DFT results

* 1T-HfSe2 (P-3m1), +2.25% shear strain between [11-20] and [1-100]: HSE06+D3 calculated Eg^dir 2.059 eV, E(ε) − E(0) 1.625 meV atom⁻¹, shear stress σs 1.104 GPa [measured: unstrained HfSe2 (1T, P-3m1): smallest direct gap = 2.02 eV (reflectivity)]
* Ga3Al2P2Sb3 (I-4m2), on the lattice of Ga3Al2As2Sb3: DFT-HSE06 calculated Eg^dir 0.852 eV
* As4Se5 (#11), same cell size and shape as As4S5: GW (G₀W₀@r2SCAN) calculated Eg^dir 2.258 eV
* ZnGeP2 (zinc germanium phosphide) (#39): B1WC calculated Eg^dir 1.089 eV [measured: ZnGeP2 (chalcopyrite, I-42d): smallest direct gap = 2.37 eV (300 K, A transition, pseudodirect material)]
* C4H6N2S2Pb (Pmmn): PBEsol+D3(BJ) calculated Eg^dir 2.971 eV
* Ba2Bi2O5 (#14), -0.75% uniaxial deformation along [010]: DFT-HSE06 calculated Eg^dir 3.016 eV
* Rb2Sn2PBi (#156): TPSSh calculated Eg^dir 0.278 eV
* C2H3AuClN (#11), under 2 GPa: HSE06+D3(BJ) calculated Eg^dir 4.359 eV
* TiZrPtS6 (P3m1): HSE06+D3(BJ) calculated Eg^dir 1.072 eV
* Ba3SiO5 (tribarium silicate) (#140): RS-DDH calculated Eg^dir 5.888 eV
* CdI2-type nickel dioxide, +3.38% [11-20]/[1-100] shear strain: TM calculated Eg^dir 1.365 eV
* Sc2Se3 (scandium(III) selenide) (#148): DFT-HSE06 calculated Eg^dir 2.119 eV [measured: Sc2Se3 (Fddd): band gap = 2.13 eV]
* C10H10Cl2HgN6O2 (#2): rVV10 calculated Eg^dir 2.236 eV
* Y3ScO6 (#148): LAK calculated Eg^dir 5.174 eV
* Ba2SrI6 (#189): DFT-HSE06 calculated Eg^dir 3.809 eV, arithmetic mean of the Voigt and Reuss shear moduli 9.69 GPa, E_VRH 25.61 GPa, elastic modulus C11 36.80 GPa, elastic modulus C12 21.91 GPa, elastic modulus C13 17.21 GPa
* Ti3Br2Cl4 (P3m1), on the lattice of Zr3Br2Cl4: HSE06+D3 calculated Eg^dir 0.478 eV
* As2STe2 (#10), same cell size and shape as Sb2STe2: r2SCAN+D3(BJ) calculated Eg^dir 0.477 eV
* Zr2TiS4Se2 (#156), under uniaxial strain of +3% in the [11-20] direction, other dimensions fixed: N12-SX calculated Eg^dir 0.738 eV
* Li2SiTe3 (#44): DFT-HSE06 calculated Eg^dir 0.924 eV
* Ca2PbCl6 (#162), biaxial ε∥ = +0.75%, (0001) plane: SOGGA11-X calculated Eg^dir 6.633 eV
* SiH4 (C2/c), at 6 GPa: PBEsol+D3 (remark: doubtful: it relaxed to a cell whose proportions differ from the given one's by over 8%) calculated Eg^dir 4.637 eV
* C6H3F3 (C2/c), at 1.5 GPa: HSE12 calculated Eg^dir 5.888 eV, harmonic mean of the directional hole effective masses 2.972 m_e
* MoSSe (#8): r2SCAN+D3(BJ) calculated Eg^dir 1.599 eV
* K2HgSiTe4 (#121), +1.5% uniaxial deformation along [001]: DFT-HSE06 calculated Eg^dir 1.704 eV, E(ε) − E(0) 1.152 meV atom⁻¹, uniaxial normal stress (compression negative) 0.752 GPa
* C4H8N2O2Se (P-1), -0.5% biaxial strain in the (010) plane: rVV10 calculated Eg^dir 2.285 eV
* ScAgSe2 (C2/m): sX-LDA calculated Eg^dir 1.938 eV
* Hg5ZnSe3Te3 (P3m1): PBE0 calculated Eg^dir 0.451 eV
* RbAlSe2O8 (#164), under 16 GPa: DFT-HSE06 calculated Eg^dir 5.671 eV
* B5AlN4As2 (#146): DFT-HSE06 calculated Eg^dir 2.963 eV, median of the optical transition energies 7.891 eV
* Pb5ZnSe6 (#12), +2% uniaxial deformation along [001]: GW (G₀W₀@HSE06) calculated Eg^dir 1.124 eV
* Cd7ZnSeTe7 (#160): DFT-PBEsol calculated Eg^dir 0.387 eV
* C4H7I2NS2 (#9), under 5 GPa: HSE06+D3(BJ) calculated Eg^dir 3.312 eV